Calculated properties

When CoWP [Pnma] (-0.5% biaxial strain in the (001) plane) is calculated with SevenNet-l3i5 (machine-learned potential), the volume is 12 Å³/atom.

We ran PET-OMat-S (machine-learned potential) on IrNi₂Si₆ [Immm, no. 71] and found that its shear modulus (Hill average) is 39.32 GPa and its Young's modulus (Hill average) is 109.2 GPa.

We ran r²SCAN+D3(BJ) on AlB₃N₄ [Imm2, no. 44] (at 3 GPa) and found that its volume is 10 Å³/atom.

We ran DFT (PBE) on In₂Ga [Fmmm, no. 69] (Fmm2 order) (remark: doubtful: it includes the strain energy of another functional's geometry) and found that its energy relative to the Fmmm order is 0.446 meV/atom.

When InGaS₂ [R3m, no. 160] is calculated with DFT-LDA, the calculated band gap is 0.7 eV.

We ran PBE0 on wurtzite magnesia [P6₃mc, no. 186] and found that its calculated smallest direct gap is 5.816 eV. Experiment gives MgO (rocksalt, Fm-3m) a band gap of 7.77 eV (300 K).

When BiSbTe₂ [P3m1, no. 156] (-3.6% biaxial strain in the (0001) plane, other dimensions held) is calculated with MACE-MPA-0+D3(BJ) (machine-learned potential), the lowest optical phonon at the zone centre (negative if imaginary) is 24.78 cm⁻¹.

We ran DFT (PBEsol) on MnFeTi₂O₆ [R3, no. 146] and found that its calculated band gap is 0.0 eV.

We ran DFT (r2SCAN) on InAlO₃ [Cm, no. 8] and found that its calculated band gap is 2.5 eV.

When AgIn [Pm-3m] is calculated with MACE-MPA-0 (machine-learned potential), the volume is 21 Å³/atom.

When AlPO4 [I-4] is calculated with PBE+D3(BJ)-ATM, the volume is 15 Å³/atom. In experiments on AlPO4 (P3121), the volume is 12.89 Å³/atom (diffraction).

We ran PET-OMAD-S+D3(BJ) (machine-learned potential) on Ga₂PAs [P-4m2, no. 115] (on the lattice of In2PAs) and found that its elastic constant C44 is 38.71 GPa, its Poisson's ratio (Hill average) is 0.016, its longitudinal speed of sound in a polycrystal is 4.196 km/s, its transverse speed of sound in a polycrystal is 2.943 km/s and its elastic Debye temperature is 321.1 K.

We ran DFT (PBEsol) on CdCl₂ (cadmium(II) chloride) [Pnnm, no. 58] (on the lattice of CaCl2) (remark: without LO-TO splitting) and found that its highest zone-center phonon frequency is 241 cm-1.

We ran DFT (PBEsol) on Sr₂HfTiO₆ [P4/mcc, no. 124] and found that its volume is 13 Å³/atom.

We ran DFT (PBEsol) on CrMoN₂ [P-3m1, no. 164] and found that its density of states within about 0.2 eV of the Fermi level is 0.651 states/eV per atom and its mean Fermi velocity is 4.552 10⁵ m/s.

We ran r²SCAN+D3(BJ)-ATM on alpha-quartz silicon dioxide (+3% biaxial strain in the (0001) plane) and found that its volume is 13 Å³/atom. As measured, unstrained SiO2 (P3221) has a volume of 12.57 Å³/atom (diffraction).

When Ba₂TiZrO₆ [P4/mmm, no. 123] is calculated with rigid-ion Morse (force field), the volume is 14 Å³/atom.

We ran DFT (PBE) on GaAlPSb [I212121] (+5.4% shear strain between [100] and [001]) and found that its mean distance to the nearest neighbour is 2.474 Å, its shortest distance from P to its first shell of neighbours is 2.419 Å and its longest distance from P to its first shell of neighbours is 2.481 Å.

When SiGe [P-6m2, no. 187] (+2% uniaxial strain along [11-20]) is calculated with GFN1-xTB (tight binding), the lowest optical phonon at the zone centre (negative if imaginary) is 62.63 cm⁻¹.

We ran GW (G0W0 from PBE) on PbHgS2 [P-4m2] and found that its calculated band gap is 1.1 eV.

We ran PBE+D3(BJ) on TiSe₂ (titanium diselenide) [P-3m1, no. 164] (on the lattice of SnSe2) and found that its mean Fermi velocity is 2.008 10⁵ m/s.

We ran PET-OMat-S (machine-learned potential) on Pt₄Ni₂Ge₂Si [Amm2, no. 38] and found that its shear modulus (Hill average) is 46.50 GPa, its Young's modulus (Hill average) is 128.0 GPa, its Poisson's ratio (Hill average) is 0.376, its longitudinal speed of sound in a polycrystal is 4.146 km/s, its transverse speed of sound in a polycrystal is 1.847 km/s and its elastic Debye temperature is 254.5 K.

When GeF2 [Pnma] (+1.5% biaxial strain in the (001) plane, other dimensions held) is calculated with PBE+D3(BJ), the mean distance to the nearest neighbour is 1.898 Å, the shortest distance from Ge to its first shell of neighbours is 1.849 Å and the longest distance from Ge to its first shell of neighbours is 1.996 Å.

We ran DFT (PBE) on Sc₂Al₃BN₆ [Cm, no. 8] and found that its volume is 11 Å³/atom.

We ran GLLB-SC on HfSi₅N₈ [R-3m, no. 166] and found that its calculated smallest direct gap is 3.825 eV.

We ran PET-OMAD-S (machine-learned potential) on Co3NiSi8 [C2/m] (-0.5% uniaxial strain along [010]) and found that its energy relative to the unstrained cell is 0.240 meV/atom and its uniaxial stress, positive in tension is -1.168 GPa.

We ran DFT (PBE) on CsLiNiF6 [F-43m] and found that its formation energy is -2.0 eV/atom.

When Pb₂SbCl [P3m1, no. 156] is calculated with DFT (r2SCAN), the volume is 37 Å³/atom.

We ran DFT (r2SCAN) on In₂AlN₂Sb [Imm2, no. 44] and found that its density of states within about 0.2 eV of the Fermi level is 0.194 states/eV per atom.

We ran DFT (r2SCAN) on TaW₂ [I4/mmm, no. 139] and found that its density of states within about 0.2 eV of the Fermi level is 0.371 states/eV per atom and its mean Fermi velocity is 8.102 10⁵ m/s.

When Sc₂AlN₃ [P-3m1, no. 164] is calculated with DFT (PBEsol), the lowest optical phonon at the zone centre (negative if imaginary) is 186.3 cm⁻¹ and the mean electronic relative permittivity is 9.428.

We ran DFT (PBEsol) on PtAu [Pm-3m, no. 221] and found that its density of states within about 0.2 eV of the Fermi level is 0.713 states/eV per atom, its mean Fermi velocity is 4.606 10⁵ m/s and its energy relative to the Pm structure is 64.52 meV/atom.